Cu2NiAl3 (space group P4/mmm) by PET-OMat-S (machine-learned potential) → C44 87.22 GPa, Poisson's ratio (Hill) 0.358, vL (polycrystal) 5.698 km s⁻¹, vt (polycrystal) 2.682 km s⁻¹, θD from elastic constants 384.5 K
Ti₃Nb₃Ge₂Si (space group P6̄2m) by SevenNet-0 (machine-learned potential) → C44 30.32 GPa, Poisson's ratio (Hill) 0.396, vL (polycrystal) 5.298 km s⁻¹, vt (polycrystal) 2.199 km s⁻¹, θD from elastic constants 290.6 K
rock-salt LaS (space group Fm-3m) by vdW-DF3-opt1 → C44 22.19 GPa, Poisson's ratio (Hill) 0.296, vL (polycrystal) 5.043 km s⁻¹, vt (polycrystal) 2.717 km s⁻¹, θD from elastic constants 309.9 K [measured: Debye temperature 276 K (calorimetric, low-temperature specific heat)]
FeCo₄Pt (space group P6/mmm) by EAM (force field) → C44 32.40 GPa, Poisson's ratio (Hill) 0.363, vL (polycrystal) 5.009 km s⁻¹, vt (polycrystal) 2.320 km s⁻¹, θD from elastic constants 344.2 K
CdSc₂O₄ (space group Fd3̄m), at 4 gigapascals by DFT (PBEsol) → C44 75.53 GPa, Poisson's ratio (Hill) 0.354, vL (polycrystal) 6.986 km s⁻¹, vt (polycrystal) 3.317 km s⁻¹, θD from elastic constants 477.3 K
Ba₂Au₃Sn₄As (space group P4̄m2) by PET-MAD-S 1.6 (machine-learned potential) → C44 23.88 GPa, Poisson's ratio (Hill) 0.354, vL (polycrystal) 3.084 km s⁻¹, vt (polycrystal) 1.464 km s⁻¹, θD from elastic constants 163.9 K
PbBi₂HfO₆ (space group R3), in the CaBi₂HfO₆ lattice by MACE-MPA-0 (machine-learned potential) → C44 32.57 GPa, Poisson's ratio (Hill) 0.406
KIrSe₂ (space group R3̄m) by MACE-MPA-0 (machine-learned potential) → C44 23.52 GPa, Poisson's ratio (Hill) 0.287, vL (polycrystal) 3.853 km s⁻¹, vt (polycrystal) 2.105 km s⁻¹, θD from elastic constants 244.2 K
Mg₂In₃ (space group R3̄m) by SevenNet-0 (machine-learned potential) → C44 6.85 GPa, Poisson's ratio (Hill) 0.431, vL (polycrystal) 2.971 km s⁻¹, vt (polycrystal) 1.036 km s⁻¹, θD from elastic constants 120.1 K
TaRh₃ (space group P6₃/mmc) by SevenNet-0 (machine-learned potential) → C44 34.89 GPa, Poisson's ratio (Hill) 0.417, vL (polycrystal) 4.740 km s⁻¹, vt (polycrystal) 1.784 km s⁻¹, θD from elastic constants 244.7 K
SrVAlS₄ (space group P4/nbm) by PET-OMat-S (machine-learned potential) → C44 8.44 GPa, Poisson's ratio (Hill) 0.321, vL (polycrystal) 4.187 km s⁻¹, vt (polycrystal) 2.150 km s⁻¹, θD from elastic constants 246.8 K
IrCo₃Al₄ (space group P4/mmm) by PET-OMat-S (machine-learned potential) → C44 131.3 GPa, Poisson's ratio (Hill) 0.259, vL (polycrystal) 6.359 km s⁻¹, vt (polycrystal) 3.629 km s⁻¹, θD from elastic constants 522.0 K
NiCo₂ (space group Fd3̄m) by DFT (PBEsol) → C44 93.03 GPa, largest atomic spin magnetic moment 1.713 μB, Poisson's ratio (Hill) 0.329, vL (polycrystal) 5.936 km s⁻¹, vt (polycrystal) 2.996 km s⁻¹, θD from elastic constants 449.7 K
Sr₂TeI₂ (space group P3̄m1) by PET-OMat-S+D3(BJ) (machine-learned potential) → C44 8.47 GPa, Poisson's ratio (Hill) 0.280
Cu₂Bi₂O₂SSe (space group P4mm) by MACE-MPA-0+D3(BJ) (machine-learned potential) → C44 32.23 GPa, Poisson's ratio (Hill) 0.335, vL (polycrystal) 3.968 km s⁻¹, vt (polycrystal) 1.978 km s⁻¹, θD from elastic constants 260.3 K
PdCuIn2 (space group P-6m2) by PET-OMat-S (machine-learned potential) → C44 50.07 GPa, Poisson's ratio (Hill) 0.366, vL (polycrystal) 3.790 km s⁻¹, vt (polycrystal) 1.743 km s⁻¹, θD from elastic constants 221.2 K
AgCoRhF₆ (space group P312) by PET-OMat-S (machine-learned potential) → C44 12.86 GPa, Poisson's ratio (Hill) 0.351, vL (polycrystal) 3.681 km s⁻¹, vt (polycrystal) 1.762 km s⁻¹, θD from elastic constants 240.3 K
In₂BiAs (space group P4̄m2) by DFT-LDA → C44 22.98 GPa, Poisson's ratio (Hill) 0.326, vL (polycrystal) 3.313 km s⁻¹, vt (polycrystal) 1.683 km s⁻¹, θD from elastic constants 176.2 K
RbTlSc₂S₄ (space group P6̄m2) by PET-MAD-S 1.6+D3(BJ) (machine-learned potential) → C44 28.60 GPa, Poisson's ratio (Hill) 0.247, vL (polycrystal) 4.582 km s⁻¹, vt (polycrystal) 2.658 km s⁻¹, θD from elastic constants 307.0 K
Sc₃AlSe₃S₃ (space group R3) by MACE-MPA-0 (machine-learned potential) → C44 38.48 GPa, Poisson's ratio (Hill) 0.297, vL (polycrystal) 5.591 km s⁻¹, vt (polycrystal) 3.004 km s⁻¹, θD from elastic constants 357.1 K
YCo₂NiGa₄ (space group R3̄m) by MACE-MPA-0 (machine-learned potential) → C44 53.18 GPa, Poisson's ratio (Hill) 0.283, vL (polycrystal) 4.857 km s⁻¹, vt (polycrystal) 2.672 km s⁻¹, θD from elastic constants 357.7 K
WFe₂Ni₅ (space group I4/mmm) by PET-OMat-S (machine-learned potential) → C44 129.5 GPa, Poisson's ratio (Hill) 0.305, vL (polycrystal) 5.463 km s⁻¹, vt (polycrystal) 2.892 km s⁻¹, θD from elastic constants 424.9 K
Sc₄BAs₂ (space group I4/mmm) by PET-OMAD-S (machine-learned potential) → C44 36.45 GPa, Poisson's ratio (Hill) 0.245, vL (polycrystal) 5.976 km s⁻¹, vt (polycrystal) 3.471 km s⁻¹, θD from elastic constants 429.4 K
BaSrZn₂ (space group R3m) by MACE-MPA-0 (machine-learned potential) → C44 7.69 GPa, Poisson's ratio (Hill) 0.264, vL (polycrystal) 2.604 km s⁻¹, vt (polycrystal) 1.474 km s⁻¹, θD from elastic constants 145.9 K